* Al1 Bi1 Ga1 P1 in Cc, #9: DFT (r2SCAN) (remark: without LO-TO splitting) ω_max(Γ) 421 cm⁻¹
* AlAs (aluminum arsenide): r2SCAN+D4 atomic volume 22.7 Å3/atom [experiment: volume 22.67 Å³/atom (diffraction)]
* Ga1 N1 Ti2 in R3m, #160: RPA@r2SCAN heat of formation -1.19 eV per atom
* theta-MnN in I4/mmm, +0.8% biaxial strain in the (001) plane: optPBE-vdW atomic volume 9.1 Å3/atom